Computed values

At the r2SCAN meta-GGA level, CdLiNaO$_2$ (P3m1) (remark: or more) shows an electrons' distance to the next band at their edge of 5.00 eV and an electrons' least distance to the next band, among the states near their edge of 5.00 eV.
In experiments on GeSb2Te4 (amorphous), the refractive index is 4.1 (film, at 650 nm). At the r²SCAN, of the electrons alone level, hexagonal GeSb2Te4 (R-3m) shows a birefringence of 1.652 and a refractive index of 6.558.
According to time-dependent LDA, AlEuGdO$_4$ (I4mm) has a main peak of electron energy loss by TDDFT of 33.4 eV.
According to r²SCAN+U, Ni7FeO8 (Fm-3m) has a formation energy of -1.25 eV/atom.
At the r2SCAN meta-GGA level, Cl$_6$GaI$_3$ (R$\bar{3}$) shows a field gradient Vzz at Cl of 18.62 10²¹ V/m², an asymmetry η of the gradient at Cl of 0.94, a quadrupole resonance frequency of ³⁵Cl of 20.93 MHz and a quadrupole coupling of ³⁵Cl of 36.78 MHz.
At the r2SCAN meta-GGA level, H$_6$NaPt$_2$Sr (P4/mmm) shows a net magnetic moment of 0.00 μB/atom.
At the HSE06 hybrid DFT level, BaCsF$_6$Lu (R3) shows a calculated least direct gap of 8.48 eV.
At the r²SCAN+rVV10 level, BIn$_2$N (Pma2) shows a net magnetic moment of 0.00 μB/atom.
According to optB86b-vdW, Br$_2$NbSe$_2$ (C2/m) has a calculated least direct gap of 0.71 eV.
At the PBEsol, at 300 K with vibrations level, CuSb$_3$Ti$_5$ (P6$_3$/mcm) shows a volume at 300 K with vibrations by PBEsol of 17.23 Å³ per atom.
At the phonons alone in PBEsol, with the spins held in order, at 300 K level, Fe$_3$Rh (Fm$\bar{3}$m) shows a phonon-limited resistivity at 300 K of 7.36 μΩ cm and a phonon-limited mean free path of electrons at 300 K of 19.9 nm.
According to r2SCAN meta-GGA, NaCdVO4 (Cmcm) has a net magnetic moment of 0.00 μB/atom.
At the r2SCAN meta-GGA level, monoclinic Cu$_2$GeS$_3$ shows an electronic permittivity of 11.50, a lowest optical vibration at Γ of 68 cm⁻¹ and a highest vibration at Γ, with the longitudinal shift of 408 cm⁻¹.
According to r²SCAN+rVV10, PbS$_4$Sn$_3$ (Cmc2$_1$) has a formation energy of -0.56 eV/atom.
As measured, H4Li4Rh (I4/m) has a volume of 9.18 Å³/atom (diffraction). According to r²SCAN+rVV10, H$_4$Li$_4$Rh (I4/m) has a volume of 8.7 Å³/atom.
At the r²SCAN+rVV10 level, As$_4$LaY (Cc) shows a volume of 23.6 Å³/atom.